Within r²SCAN, Cu2TaTi (P-6m2) is found to have a volume of 14.8 Å³ per atom.

Within GGA-PBE, GaBP2 (P3m1) is found to have a mean electron effective mass of 0.32 electron masses.

beta-cristobalite SiO2 (I-42d) (at a pressure of 2 GPa) was studied in LDA, where its hole mass (harmonic mean over directions) equals 7.161 m_e.

InAlN2 (R3m) (+1.6% biaxial strain in the (0001) plane, other dimensions held) was studied in GGA-PBE, where its mean electron effective mass equals 0.12 electron masses.

Lu3PbC (Pm-3m) was studied in LDA, where its lowest optical phonon at the zone centre (negative if imaginary) equals 89.97 cm⁻¹.

InScN2 (P3m1) was studied in RPBE (remark: doubtful), where its hole mass (harmonic mean over directions) equals 0.543 m_e.

Within SevenNet-0 (machine-learned potential), AlCuAgTa (P4mm) (remark: doubtful: it relaxed to a cell whose proportions differ from the given one's by over 8%) is found to have a volume of 14.9 Å³ per atom.

zircon-type LuPO4 was studied in PET-OMAD-S (machine-learned potential), where its volume equals 11.7 Å³ per atom. In experiments on LuPO4 (I41/amd), the volume is 11.45 Å³/atom (diffraction).